Computed values

Crystal & Symmetry & Case & Functional & Atomic volume [Å3/atom] & measured \\
\hline
tetragonal TaCrN$_2$ & P4/mmm & under biaxial strain of +4.5% in the (001) plane & SevenNet-l3i5 (machine-learned potential) & 11 & - \\
Pb2GeSi5 & Cm & - & PET-OMAD-S (machine-learned potential) & 25 & - \\
trigonal YAl$_2$Si$_2$ & P$\bar{3}$m1 & uniaxial strain ε = +2.4% along [1$\bar{1}$00] & PBE & 20 & unstrained YAl2Si2 (P-3m1): volume = 20.06 Å³/atom (diffraction) \\
tetragonal BaSnZr$_2$O$_6$ & P4/mmm & - & SevenNet-0 (machine-learned potential) & 15 & - \\